When AlNiO$_3$ [R3c] is calculated with rSCAN, the computed bandgap is 0.0 eV.
We ran DFT-PBEsol on As$_2$Ba$_5$OSe [P4/mmm] and found that its computed bandgap is 0.5 eV.
When BiGeS [C2/m] (using the GeSbS cell parameters) is calculated with SCAN+rVV10, the computed bandgap is 0.0 eV.
We ran DFT-HSE06 on Cu$_2$PbSeTe$_2$ [Cmc2$_1$] and found that its computed bandgap is 0.0 eV.
When H$_2$SSe$_3$V$_2$ [R3m] is calculated with HSE06+D3, the computed bandgap is 1.6 eV.
When LuSe$_4$Ta [P2/c] (shear strain of +5.4% between the [001] and [010] directions) is calculated with DFT-HSE06, the computed bandgap is 1.2 eV.
We ran HSEsol on KNaCu2TeSe [P-3m1] and found that its computed bandgap is 0.8 eV.
When beta-tellurium dioxide (pressurized to 8 GPa) is calculated with rev-vdW-DF2, the computed bandgap is 1.9 eV. Experimentally, TeO2 (Pbca) at ambient pressure has an optical gap of 3.7 eV (optical absorption).
When AtCl$_2$F$_3$Si [Cmce] (pressurized to 0.5 GPa) is calculated with HSE06+D3 (remark: doubtful: the cell isn't fully relaxed), the computed bandgap is 3.2 eV.
We ran DFT-PBEsol on rock-salt CdTe [Fm-3m] (-1.5% biaxial strain in the (110) plane) and found that its computed bandgap is 0.0 eV. When unstrained CdTe (F-43m) is measured, the band gap is 1.56 eV (0 K).
We ran B3PW91 on Bi$_4$S$_7$Sn [Cm] (uniaxial strain ∥ [100]: -4.5%) and found that its computed bandgap is 1.2 eV.
When Cr$_3$Se$_2$Te$_2$ [C2/m] (alternating spin-up and spin-down (010) planes) is calculated with DFT-r2SCAN, the computed bandgap is 0.0 eV.
When C$_8$H$_6$F$_3$NO [P-1] (pressurized to 4.5 GPa) is calculated with B3PW91, the computed bandgap is 4.4 eV.
We ran DFT-r2SCAN on CuSc$_2$ [I4/mmm] and found that its computed bandgap is 0.0 eV.
We ran DFT-HSE06 on Ir$_4$Nb$_3$Ru$_5$ [Pmmm] (using the Nb$_3$Ru$_5$Co$_4$ cell parameters) and found that its computed bandgap is 0.0 eV.
We ran BLYP on IrRhSn$_4$ [P4/mmm] and found that its computed bandgap is 0.0 eV.
We ran HSE06+D3 on selenium trioxide (SeO$_3$) [Cmcm] (pressurized to 1 GPa) and found that its computed bandgap is 4.1 eV.
We ran DFT (LDA) on CuPt$_6$Zr [P4/mmm] (pressurized to 16 GPa) and found that its computed bandgap is 0.0 eV.
When BiIrLaO$_6$ [P-31c] (using the LaIrSbO$_6$ cell parameters) is calculated with DFT-HSE06, the computed bandgap is 0.0 eV.
When MgHgS2 [Cm] (-2% biaxial strain in the (001) plane) is calculated with DFT-HSE06, the computed bandgap is 2.1 eV.
We ran DFT (LDA) on titanium monotelluride (TiTe) [I4$_1$md] and found that its computed bandgap is 0.0 eV.
We ran SCAN0 on Hg$_2$MgSeTe$_3$Zn [Amm2] and found that its computed bandgap is 1.6 eV.
When AlLa$_{12}$Pb$_3$ [P4/mmm] is calculated with DFT-PBEsol, the computed bandgap is 0.0 eV.
When F$_6$InTl [R-3] is calculated with DFT (LDA), the computed bandgap is 2.7 eV.
We ran TM on AlIrLu [P-62m] (under biaxial strain of -3.6% in the (0001) plane) and found that its computed bandgap is 0.0 eV.
When CuGaScTe$_4$ [P222] is calculated with DFT-r2SCAN, the computed bandgap is 0.0 eV.
We ran DFT-PBEsol on Pb2HfNbO6 [P4/mmm, #123] (P4/mmm order with 33% unlike pairs) and found that its computed bandgap is 0.0 eV.
We ran evGW@r2SCAN on Cd$_3$Se$_4$Zn [P-43m] (using the Cd$_3$ZnS$_4$ cell parameters) and found that its computed bandgap is 2.3 eV.
When FOP [P2$_1$] (uniaxially strained by +3.6% along [001], zero transverse strain) is calculated with rVV10, the computed bandgap is 4.0 eV.
When In2Ga3P4Sb [R3m] is calculated with BEEF-vdW, the computed bandgap is 0.0 eV.
We ran PBEsol+DMFT on ScBi3Ru2O9 [C2/m] (at 20 GPa) and found that its computed bandgap is 0.0 eV.
When PdSn [Pnma] (uniaxially strained by +1.6% along [010], zero transverse strain) is calculated with DFT-PBEsol, the computed bandgap is 0.0 eV. In the lab, unstrained PdSn (B31, Pnma) shows a band gap of 0 eV (a metal, no gap).